Simulation summary

Ga4Se3S (P3m1)
functional: DFT (LDA)
calculated smallest direct gap: 0.653 eV

diamond cubic elemental tin
functional: r2SCAN+D3(BJ)
volume: 34.9 Å³/atom
experiment: volume 34.19 Å³/atom (diffraction)

LaScAl2O6 (P-3m1), (10-10) in-plane biaxial strain of +0.5%
functional: DFT (PBE)
lattice constant c: 11.60 Å
density: 4.560 g/cm³
mean distance to the nearest neighbour: 1.947 Å
shortest distance from La to its first shell of neighbours: 2.363 Å
longest distance from La to its first shell of neighbours: 2.364 Å
strain normal to the (10-10) plane: -0.619 %

Ge3Pb2C3 (P3m1)
functional: RPBE
density of states within about 0.2 eV of the Fermi level: 0.204 states/eV per atom

Ir2Cu (I4/mcm)
functional: DFT (LDA)
remark: doubtful: it includes the strain energy of another functional's geometry
energy of formation: 0.45 eV/atom

copper (Cu) (Fm-3m)
functional: revPBE
volume: 12.4 Å³/atom
experiment: volume 11.81 Å³/atom (diffraction)

4H-ZnS (P63mc), +1.2% biaxial strain in the (0001) plane
functional: DFT (PBE)
lowest optical phonon at the zone centre (negative if imaginary): 52.35 cm⁻¹
mean electronic relative permittivity: 5.901
experiment: unstrained ZnS (sphalerite, F-43m): electronic permittivity 5.2

Ba4BiAs (Cmcm), (100) in-plane biaxial strain of +0.75%
functional: DFT (PBE)
lattice constant a: 7.346 Å
lattice constant b: 18.76 Å
lattice constant c: 7.481 Å
density: 5.369 g/cm³
mean distance to the nearest neighbour: 3.502 Å
shortest distance from Ba to its first shell of neighbours: 3.430 Å